First-principles data

Formula & Space group & Theory & Result & expt. \\
\hline
MgGeSSe & #160 & PET-MAD-S 1.6 (machine-learned potential) & elastic constant C44 22.46 GPa & - \\
Ga2Li & #191 & PBEsol & elastic constant C44 9.94 GPa; Poisson's ratio (Hill average) 0.322; longitudinal speed of sound in a polycrystal 3.989 km/s; transverse speed of sound in a polycrystal 2.044 km/s; elastic Debye temperature 265.8 K & - \\
RbMgBi & P4/nmm & PET-OMAD-S (machine-learned potential) & elastic constant C44 8.75 GPa; Poisson's ratio (Hill average) 0.243; longitudinal speed of sound in a polycrystal 2.551 km/s; transverse speed of sound in a polycrystal 1.487 km/s; elastic Debye temperature 150.1 K & - \\
rock-salt LaS & - & PW91 & elastic constant C44 23.49 GPa; Poisson's ratio (Hill average) 0.285; longitudinal speed of sound in a polycrystal 4.935 km/s; transverse speed of sound in a polycrystal 2.705 km/s; elastic Debye temperature 304.2 K & Debye temperature = 276 K (NaCl type, calorimetric, from specific heat at helium temperatures) \\
GaCo2Ti & #123 & MACE-MPA-0 (machine-learned potential) & elastic constant C44 96.71 GPa; Poisson's ratio (Hill average) 0.313; longitudinal speed of sound in a polycrystal 5.879 km/s; transverse speed of sound in a polycrystal 3.066 km/s; elastic Debye temperature 440.8 K & - \\
VI2 & P-3m1 & PET-OMat-S+D3(BJ) (machine-learned potential) & elastic constant C44 9.63 GPa; Poisson's ratio (Hill average) 0.235 & - \\
Bi2Sr4O & #139 & SevenNet-0 (machine-learned potential) & elastic constant C44 9.58 GPa; Poisson's ratio (Hill average) 0.331; longitudinal speed of sound in a polycrystal 3.017 km/s; transverse speed of sound in a polycrystal 1.517 km/s; elastic Debye temperature 159.2 K & - \\
VZrC2 & #123 & MACE-MPA-0 (machine-learned potential) & elastic constant C44 126.9 GPa; Poisson's ratio (Hill average) 0.243; longitudinal speed of sound in a polycrystal 8.493 km/s; transverse speed of sound in a polycrystal 4.950 km/s; elastic Debye temperature 731.8 K & - \\
In6PN5 & #157 & PET-OMAD-S (machine-learned potential) & elastic constant C44 38.42 GPa; Poisson's ratio (Hill average) 0.327; Vickers hardness (empirical estimate) 6.811 GPa; longitudinal speed of sound in a polycrystal 5.204 km/s; transverse speed of sound in a polycrystal 2.639 km/s; elastic Debye temperature 343.3 K & - \\
Ni2PtPd & P4/mmm & MACE-MPA-0 (machine-learned potential) & elastic constant C44 117.0 GPa; Poisson's ratio (Hill average) 0.323; longitudinal speed of sound in a polycrystal 4.848 km/s; transverse speed of sound in a polycrystal 2.482 km/s; elastic Debye temperature 349.1 K & - \\
WNbTiC3 & #156 & MACE-MPA-0 (machine-learned potential) & elastic constant C44 205.9 GPa; Poisson's ratio (Hill average) 0.278; longitudinal speed of sound in a polycrystal 7.644 km/s; transverse speed of sound in a polycrystal 4.242 km/s; elastic Debye temperature 640.0 K & - \\
AgMg & #156 & SevenNet-0 (machine-learned potential) & elastic constant C44 19.38 GPa; Poisson's ratio (Hill average) 0.358; longitudinal speed of sound in a polycrystal 3.738 km/s; transverse speed of sound in a polycrystal 1.757 km/s; elastic Debye temperature 219.0 K & - \\
NbAs & #109 & PBEsol & elastic constant C44 90.74 GPa; Poisson's ratio (Hill average) 0.275; longitudinal speed of sound in a polycrystal 6.115 km/s; transverse speed of sound in a polycrystal 3.406 km/s; elastic Debye temperature 437.5 K & Debye temperature = 450 K (Weyl semimetal phase, single crystal, calorimetric, thermal relaxation calorimetry) \\
In2AsSb & #115 & PET-OMAD-S (machine-learned potential) & elastic constant C44 28.37 GPa; Poisson's ratio (Hill average) 0.295; Vickers hardness (empirical estimate) 3.250 GPa; longitudinal speed of sound in a polycrystal 3.619 km/s; transverse speed of sound in a polycrystal 1.953 km/s; elastic Debye temperature 205.8 K & - \\
SnZrTe & #129 & MACE-MPA-0 (machine-learned potential) & elastic constant C44 49.83 GPa; Poisson's ratio (Hill average) 0.264; longitudinal speed of sound in a polycrystal 4.461 km/s; transverse speed of sound in a polycrystal 2.525 km/s; elastic Debye temperature 288.1 K & - \\
Pt3FeTi2 & #166 & MACE-MPA-0 (machine-learned potential) & elastic constant C44 68.87 GPa; Poisson's ratio (Hill average) 0.302; longitudinal speed of sound in a polycrystal 4.968 km/s; transverse speed of sound in a polycrystal 2.645 km/s; elastic Debye temperature 350.6 K & - \\